First-principles data

r²SCAN run on Mg2O (P4/nmm, tetragonal) finished: formation energy = -1.9 eV per atom
r²SCAN run on TiVWB3 (Pmn2_1, orthorhombic) finished: formation energy = -0.8 eV per atom
r²SCAN run on Pt3RhO5 (Pm, monoclinic) finished: formation energy = -0.6 eV per atom
r²SCAN run on FeCuC (P-1, triclinic) finished: formation energy = 0.1 eV per atom
r2SCAN+rVV10 run on GeIr2O7 (P21/c) finished: formation energy = -1.1 eV per atom
r²SCAN run on Ca2MnGeO6 (P2_1/c, monoclinic) finished: formation energy = -2.5 eV per atom
r²SCAN run on BaCaSn2Sb4 (P4/mcc, tetragonal) finished: formation energy = -0.6 eV per atom
r²SCAN run on Bi2TeO6 (Cmce) finished: formation energy = -1.3 eV per atom
r²SCAN run on Sr3WCr2MnCu2 (P-3m1, trigonal) finished: formation energy = 0.1 eV per atom
HSE06+D3 run on V3As2Se3 (P1) finished: formation energy = -0.9 eV per atom
r²SCAN run on InTaF3 (P-1, triclinic) finished: formation energy = -2.4 eV per atom
r²SCAN run on U2VIr3 (P63/mmc) finished: formation energy = -0.7 eV per atom
r2SCAN+rVV10 run on La2NiSnS6 (P2_1/c, monoclinic) finished: formation energy = -1.5 eV per atom
r2SCAN+U run on MnAlBO5 (P-1, triclinic) finished: formation energy = -2.5 eV per atom
r2SCAN+U run on LiNiO2 (I4_1/amd, tetragonal) finished: formation energy = -1.5 eV per atom; vs observed: LiNiO2 (R-3m): formation enthalpy = -593.2 kJ/mol (powder, 298 K, high-temperature oxide melt drop solution calorimetry)
r²SCAN run on Au2GaSi2 (C2/m, monoclinic) finished: formation energy = -0.1 eV per atom
r2SCAN+rVV10 run on NbVO4F2 (P-1, triclinic) finished: formation energy = -2.9 eV per atom
r2SCAN+rVV10 run on GeV2O7 (P2_1/c, monoclinic) finished: formation energy = -2.3 eV per atom
r²SCAN run on ScFeGe (P-62m, hexagonal) finished: formation energy = -0.6 eV per atom
r²SCAN run on CoMnGaCrN4 (P4/nmm, tetragonal) finished: formation energy = -0.3 eV per atom
r2SCAN+rVV10 run on YZr2Te3 (C2/m, monoclinic) finished: formation energy = -1.1 eV per atom
r²SCAN run on TiV3N4 (P6_3/mmc, hexagonal) finished: formation energy = -1.4 eV per atom
r2SCAN+rVV10 run on CrO2 (Pmmn, orthorhombic) finished: formation energy = -2.1 eV per atom; vs observed: CrO2 (P42/mnm): formation enthalpy = -598 kJ/mol (298 K)
r2SCAN+rVV10 run on Zn2GaO3(NO3) (Cmc2_1, orthorhombic) finished: formation energy = -1.3 eV per atom